Simulation summary

Task: estimate the r2SCAN+D3 result for hcp dysprosium.
Answer: longitudinal sound speed 3.11 km/s, shear wave velocity 1.87 km/s and Debye characteristic temperature 195 K
Measurements on Dy (P63/mmc) find a longitudinal speed of sound of 3.07 km/s, a transverse speed of sound of 1.733 km/s (293 K) and a Debye temperature of 158 K (298 K, calorimetric).

Task: estimate the OFR2 result for alpha-germanium(II) telluride.
Answer: atomic volume 26.5 A^3/atom
As measured, GeTe (Fm-3m) has a volume of 27.16 Å³/atom (diffraction).

Q: What does revPBE+D3 give for stannite CZGeSe [#121]?
A: The calculated band gap E$_g$ is 0.00 eV.
Experimentally, Cu2ZnGeSe4 (phase not stated) has a band gap of 1.6 eV (direct).

Task: estimate the HSE06+D3 result for corrosive sublimate [#62].
Answer: atomic volume 27.1 A^3/atom
As measured, it has a volume of 27.37 Å³/atom (diffraction).

Q: What does HSE06+D3 give for layered perovskite lanthanum dititanate [#4]?
A: The calculated band gap E$_g$ is 4.51 eV.
Measurements on it find an optical gap of 4.05 eV (from a Tauc plot, at an unstated temperature, by diffuse reflectance, on a powder).

Q: What does HSE06+D3 give for cerium monosilicide [#62]?
A: The spin magnetic moment of Ce is 1.12 μB.

Q: What does B3LYP give for alpha-dimanganese silicate?
A: The rigidity modulus μ of the isotropic aggregate is 47.1 GPa, the Young's modulus (isotropic average) is 125 GPa, the Poisson's ratio (polycrystalline average) is 0.326, the elastic stiffness constant C$_{11}$ is 158 GPa, the elastic stiffness constant C$_{12}$ is 84.8 GPa and the elastic stiffness constant C$_{13}$ is 74.1 GPa.
In experiments on it, the shear modulus is 54 GPa (olivine, single crystal, 298 K, isotropic average) and the Poisson's ratio is 0.315 (300 K, isotropic aggregate average, from elastic constants).

Task: estimate the HSE06 hybrid DFT result for 2H-stannic sulfide.
Answer: calculated lowest direct bandgap 2.78 eV
Measurements on SnS2 (P-3m1) find a smallest direct gap of 2.88 eV (optical measurement).

Task: estimate the rev-vdW-DF2 result for TaPbSe$_2$ [#187].
Answer: unit-cell parameter a 3.457 angstrom and c 9.430 angstrom
Experiment gives it a = 3.45, c = 9.35 Å (alpha phase, hexagonal, X-ray diffraction).

Q: What does r2SCAN0 give for OsCa$_3$LiO$_6$ [#167]?
A: The atomic volume is 11.9 A^3/atom.
When it is measured, the volume is 12.17 Å³/atom (290 K, diffraction).

Task: estimate the DFT (PBEsol) result for dipotassium trimolybdate [#15].
Answer: optical permittivity ε$_{opt}$ 3.28

Q: What does DFT (PBE) give for tetragonal γ-lithium aluminium oxide?
A: The atomic volume is 10.7 A^3/atom.
In experiments on it, the volume is 10.43 Å³/atom (345 K, diffraction).